DFT results

Crystal  Symmetry  Case  measured  Theory  Remark  Result
rhombohedral Al8 As2 P5 Sb1  R3m, no. 160  -  -  PBEsol  -  cell volume per atom 22 Å³ per atom
orthorhombic intermetallic TiTaWMo  Cmm2, no. 35  (010) in-plane biaxial strain of +0.8%  -  EAM (force field)  -  cell volume per atom 17 Å³ per atom
orthorhombic HfZr2TiO8 (hafnium zirconium titanium oxide)  C222, no. 21  (001) in-plane biaxial strain of +3%  -  r2SCAN  -  strain-induced change in total energy 13.87 meV atom⁻¹; mean in-plane stress (negative in compression) 5.655 GPa
triclinic ScNi2O4 (scandium nickel oxide)  P-1, no. 2  -  -  PBE+U  -  cell volume per atom 10 Å³ per atom
tetragonal intermetallic MnCo4Ni3  P-4m2, no. 115  (100) in-plane biaxial strain of +1.5%  -  PBEsol  -  cell volume per atom 11 Å³ per atom
tetragonal Pb2CoCdO4 (lead cobalt cadmium oxide)  P4/mmm, no. 123  -  -  PBEsol  doubtful  net magnetization 0.2 Bohr magnetons per atom
tetragonal ordered Cs0.5Na0.5F  P4/mmm, no. 123  -  -  r²SCAN+D3(BJ)  -  cell volume per atom 22 Å³ per atom
tetragonal TiNbN2 (titanium niobium nitride)  P4/mmm, no. 123  -  -  LDA  doubtful: it includes the strain energy of another functional's geometry  total energy with respect to the P-6m2 structure -78.45 meV atom⁻¹
Ag3CuAl8  C222  -  -  PBE+D3(BJ)  -  calculated band gap E_g 0.0 eV
KHgCl3  Pm-3m  at 2 GPa  -  PBE  -  near-Fermi-level density of states (DOS, window half-width ≈ 0.2 eV) 0.077 states/eV per atom
GaAlPSb  Pmm2  -  -  PET-OMat-S (machine-learned potential)  -  VRH shear modulus G 35.42 GPa; E_Hill 88.53 GPa; Poisson's ratio (Hill) 0.250; estimated Vickers hardness (empirical correlation) 5.348 GPa; longitudinal wave velocity of the polycrystalline aggregate 5.085 km s⁻¹; polycrystalline shear wave velocity 2.937 km s⁻¹
trigonal Ge2 Sb1 Sc1 Te5  P3m1, no. 156  -  -  LDA  -  m_h* (harmonic average over directions) 0.116 mₑ
D019 V3Sn  -  -  a = 5.694, c = 4.555 Å (diffraction)  r2SCAN  -  a 5.619 Å; unit cell dimension c 4.506 Å; density 7.319 g/cm^3; avg. NN distance r_NN 2.599 Å
wurtzite Si0.5Ge0.5  -  (11-20) in-plane biaxial strain of -1.2%  -  PBE0  doubtful: the step to a band edge, which was taken from another method's bands, may not hold here  calculated minimum direct band gap 1.644 eV
BaSrW2O8  I-4  -  -  HSE06@PBE  -  calculated minimum direct band gap 6.291 eV
tetragonal Pb2HfZrO6 (lead hafnium zirconium oxide)  P4/mmm, no. 123  -  -  PBE  doubtful: the result may have an error that comes from the set-up or the analysis  effective mass of electrons 0.26 mₑ
tetragonal intermetallic Mg3PdCu8  P-4m2, no. 115  -  -  revPBE  doubtful: it includes the strain energy of another functional's geometry  enthalpy of formation -0.1 eV/atom
rhombohedral ordered Ga0.5Al0.5Sb  R3m, no. 160  -  -  PBE0@PBE  -  calculated band gap E_g 1.4 eV
CdZnSiTe4  Ama2  -  -  PET-OMat-S (machine-learned potential)  -  VRH shear modulus G 14.45 GPa; E_Hill 36.46 GPa; highest Γ-point phonon frequency of the simulation cell 361.4 1/cm; energy relative to the I-4 ordering 7.950 meV atom⁻¹
gamma-MgAgSb  -  (001) in-plane biaxial strain of -1.2%  -  PBEsol  without LO-TO splitting  ω_max(Γ) 187 1/cm
BN  Fm-3m  -  BN (phase not stated): formation enthalpy -254 kJ/mol (298 K)  PET-MAD-S 1.6 (machine-learned potential)  doubtful: it includes the strain energy of another functional's geometry  enthalpy of formation 0.5 eV/atom
Bi1 Sb1 Se1 Te2  -  two-dimensional (2D) nanosheet, +3.2% in-plane uniaxial strain perpendicular to the shortest lattice vector, other dimensions fixed  -  PBEsol  -  effective mass of electrons 0.09 mₑ
tetragonal As1 In4 P2 Sb1  P-4m2, no. 115  (001) in-plane biaxial strain of -0.75%  -  MACE-MPA-0 (machine-learned potential)  -  strain-induced change in total energy 0.625 meV atom⁻¹; mean in-plane stress (negative in compression) -0.453 GPa
I4 In2 Nb1 P4 Ta1  -  two-dimensional (2D) nanosheet  -  r2SCAN  doubtful  electron affinity 5.2 eV